First-principles data

Within PET-OMat-S (machine-learned potential), CsCl-type AgSc (+1% equibiaxial strain in (001)) is found to have a frequency of the lowest Γ-point optical mode (negative values denote imaginary frequencies) of 155.8 cm^-1.

Al3PtTi2 (#65) was studied in PET-OMat-S (machine-learned potential), where its frequency of the lowest Γ-point optical mode (negative values denote imaginary frequencies) equals 104.6 cm^-1.

Within PBEsol, BN (#216) (+1% equibiaxial strain in (111)) is found to have a frequency of the lowest Γ-point optical mode (negative values denote imaginary frequencies) of 1014 cm^-1, an average ε∞ of 4.652, a directionally averaged long-wavelength refractive index of 2.157 and a birefringence (ne − no) of -0.016. Experiment gives unstrained BN (F-43m) an electronic permittivity of 4.5. Experiment gives unstrained BN (cubic, F-43m) a refractive index of 2.12. Experiment gives unstrained BN (hexagonal layered (hBN), P63/mmc) a size of the birefringence of 0.9 (single crystal, at 250 nm, optically negative, imaging spectroscopic ellipsometry).

Within r²SCAN+D3(BJ), C7H11NO4 (#4) (at 4 GPa) is found to have a frequency of the lowest Γ-point optical mode (negative values denote imaginary frequencies) of 48.47 cm^-1.

Within MACE-MPA-0 (machine-learned potential), Nb2NiAl3 (P63/mmc) is found to have a frequency of the lowest Γ-point optical mode (negative values denote imaginary frequencies) of 101.9 cm^-1.

GdRbSSe (#10) was studied in SevenNet-l3i5+D3(BJ) (machine-learned potential), where its frequency of the lowest Γ-point optical mode (negative values denote imaginary frequencies) equals 49.50 cm^-1.

Within rVV10, C28H30O2S2 (#2) is found to have a frequency of the lowest Γ-point optical mode (negative values denote imaginary frequencies) of 38.22 cm^-1.

Within PBEsol, Al2AsP (#115) is found to have a frequency of the lowest Γ-point optical mode (negative values denote imaginary frequencies) of 114.0 cm^-1.